Simulation summary

[rev-vdW-DF2] MnSiO3 [P21/c]: local spin moment on Mn = 4.06 μB
[BEEF-vdW] rocksalt EuO: longitudinal elastic wave velocity = 4.53 km/s, transverse sound velocity = 2.68 km/s, Debye temperature θ_D = 344 K; vs observed: Debye temperature = 350 K (single crystal, from elastic constants, from ultrasonic elastic constants at 78 K)
[r2SCAN0] Tl₂Hg₃Te₄ [C2/c]: theoretical band gap = 2.41 eV; vs observed: optical gap = 0.9 eV (at an unstated temperature)
[MS2] AsSeI [P2₁/c]: formation enthalpy = -0.16 eV atom⁻¹
[CAM-B3LYP] KCu₃S₂ [C2/m], at the r2SCAN geometry: theoretical band gap = 4.29 eV; vs observed: band gap = 1.46 eV (powder, UV-vis absorption)
[RPBE] Pr2Te4O11 [C2/c] (remark: 4f levels left out): theoretical band gap = 3.59 eV
[HSEsol] Zr₅Pb₃ [P6₃/mcm]: average volume per atom = 22.8 Å³/atom; vs observed: volume = 23.04 Å³/atom (diffraction)
[r2SCANh] Nb₂CAs MAX phase [P6₃/mmc]: average volume per atom = 14.3 Å³/atom
[B3LYP] Ag₂In₂GeSe₆ [Cc]: theoretical smallest valence-to-conduction band separation at the same k-point = 1.75 eV; vs observed: band gap = 1.62 eV (100 K, optical absorption edge)
[r2SCANh] mohite (Cu₂SnS₃): theoretical smallest valence-to-conduction band separation at the same k-point = 0.55 eV
[r²SCAN] marcasite-type RuSb₂ [Pnnm]: crystal cohesive energy = 4.08 eV atom⁻¹
[optB88-vdW] TlBiS₂ [R3̄m]: average volume per atom = 27.5 Å³/atom; vs observed: volume = 26.59 Å³/atom (295 K, diffraction)
[revPBE+D3] GdIn3 [Pm-3m]: average volume per atom = 24.0 Å³/atom
[r²SCAN] Cs₂CdGe₃Se₈ [P2₁2₁2₁]: formation enthalpy = -0.76 eV atom⁻¹
[r²SCAN] orthorhombic Cr₇C₃: local spin moment on Cr = 1.27 μB
[rev-vdW-DF2] α-CsCl: effective isotropic shear modulus μ = 11.7 GPa, isotropic Young's modulus = 29.1 GPa, effective isotropic Poisson ratio = 0.246, elastic constant C11 = 38.0 GPa, elastic constant C12 = 9.7 GPa, elastic constant C13 = 9.7 GPa; vs observed: shear modulus = 10.14 GPa (CsCl type, 286 K, Hill average from single-crystal constants, ultrasonic pulse), Young's modulus = 25 GPa, Poisson's ratio = 0.27, C11 = 36.4 GPa (cesium chloride), C12 = 8.82 GPa (CsCl type, single crystal, 298 K, adiabatic)